[HSE06] orthorhombic GaAlS2Te (space group Pmm2, no. 25): volume per atom = 26 Å³/atom
[OFR2] orthorhombic niobium zirconium boride (NbZrB2) (space group Amm2, no. 38): calculated electronic band gap = 0.0 eV
[LDA] LiAlO2 (space group R3m): calculated minimum direct band gap = 2.015 eV
[PET-OMat-S (machine-learned potential)] TaTiMo5Pd (space group Immm): K_0 = 210 GPa
[HSE06+D3] hexagonal ScLuH2Br4 (space group P-6m2, no. 187): calculated electronic band gap = 3.9 eV
[HSE06] monoclinic beryllium copper gallium selenide (BeCuGaSe3) (space group Cc, no. 9), +0.5% equibiaxial strain in (001): calculated minimum direct band gap = 2.112 eV, energy relative to the unstrained structure = 0.470 meV atom⁻¹, half-trace of the in-plane stress tensor (compression negative) = 0.659 GPa
[PET-MAD-S 1.6 (machine-learned potential)] trigonal Mg5Hg3S7Se (space group P3m1, no. 156): elastic stiffness coefficient c44 = 15.80 GPa, ν_VRH = 0.359, polycrystalline longitudinal elastic wave velocity v_l = 4.222 km s⁻¹, polycrystalline shear wave velocity = 1.979 km s⁻¹, θ_D from elastic constants = 228.6 K
[PBEsol] rhombohedral In7P2As3Sb2 (space group R3m, no. 160), +1% uniaxial deformation along [0001]: volume per atom = 29 Å³/atom
[MS0] anti-CdI2-type Ti2O (space group P-3m1), -3% uniaxial strain along [1-100], other dimensions held: electronic density of states near the Fermi level (within about 0.2 eV) = 0.324 states/eV per atom, average Fermi velocity = 4.303 10⁵ m/s, energy relative to the unstrained structure = 14.06 meV atom⁻¹, uniaxial tensile stress (negative in compression) = -12.15 GPa
[HSE06+D3(BJ)] monoclinic C6Cl2N2S4 (space group P21/c, no. 14), P = 6 GPa (remark: doubtful): harmonic average of the effective mass of holes over crystal directions = 1.226 m₀
[HSE06+D3] orthorhombic C2N2Te2 (space group P212121, no. 19): unit-cell edge length a = 5.298 angstrom, b = 6.702 angstrom, cell parameter along the c axis = 16.91 angstrom, density = 3.400 g/cm3, mean distance to the closest neighbouring atom = 1.459 angstrom, minimum first-shell distance around C = 1.159 angstrom
[r²SCAN] AgMgPS2O2 (space group C2): formation enthalpy = -1.5 eV per atom
[PBEsol] tetragonal V-Ni-Al compound VNi2Al (space group P4/mmm, no. 123), +2% equibiaxial strain in (001): volume per atom = 12 Å³/atom
[PBEsol] orthorhombic Mn4P2O9 (space group Pnma, no. 62): harmonic average of the effective mass of holes over crystal directions = 2.329 m₀, G_Hill = 30.95 GPa, modulus of elasticity (Hill average) = 82.85 GPa, maximum atom-resolved spin moment = 4.199 μB, ν_VRH = 0.338, polycrystalline longitudinal elastic wave velocity v_l = 5.841 km s⁻¹
[MACE-MPA-0 (machine-learned potential)] hexagonal Ba-Li-Bi compound BaLiBi (space group P63/mmc, no. 194): K_0 = 26 GPa
[MACE-MPA-0 (machine-learned potential)] cubic yttrium aluminum oxide (Y6Al2O) (space group Fm-3m, no. 225): K_0 = 61 GPa
[PBEsol] AgPd2Zn (space group P4/mmm), started as Cmmm: volume per atom = 15 Å³/atom
[PBEsol] TiMo3V2N6 (space group P3m1): electronic density of states near the Fermi level (within about 0.4 eV) = 0.446 states/eV per atom
[mBEEF] hexagonal Ca-Ag compound CaAg2 (space group P6/mmm, no. 191): electronic density of states near the Fermi level (within about 0.2 eV) = 0.362 states/eV per atom, average Fermi velocity = 8.446 10⁵ m/s
[OFR2] hexagonal Ti-W-Ir compound TiWIr6 (space group P-6m2, no. 187): volume per atom = 14 Å³/atom
[PBEsol] parawollastonite-type CdSiO3, -1% uniaxial deformation along [010]: unit-cell edge length a = 7.000 angstrom, b = 7.208 angstrom, cell parameter along the c axis = 15.12 angstrom, density = 4.944 g/cm3, mean distance to the closest neighbouring atom = 1.744 angstrom, minimum first-shell distance around O = 1.603 angstrom; vs measured: CdSiO3 (P21/c): a = 6.946, b = 7.256, c = 15.07 Å (on the paper's own axes); unstrained CdSiO3 (P21/c): density 5100 kg/m³
[HSE06] tetragonal Au-Li compound Au7Li (space group I4/mmm, no. 139): elastic stiffness coefficient c33 = 148.5 GPa, elastic stiffness coefficient c44 = 39.30 GPa, ν_VRH = 0.398, polycrystalline longitudinal elastic wave velocity v_l = 3.134 km s⁻¹, polycrystalline shear wave velocity = 1.289 km s⁻¹, θ_D from elastic constants = 168.8 K
[HSE06] BaCu2TiS4 (space group I222): m_e* = 1.05 m₀
[LDA] orthorhombic Y-Pb compound YPb2 (space group Cmcm, no. 63) (remark: doubtful: it includes the strain energy of another functional's geometry): formation enthalpy = -0.5 eV per atom; vs measured: YPb2 (phase not stated): formation enthalpy -111.7 kJ/mol (direct isoperibol calorimetry)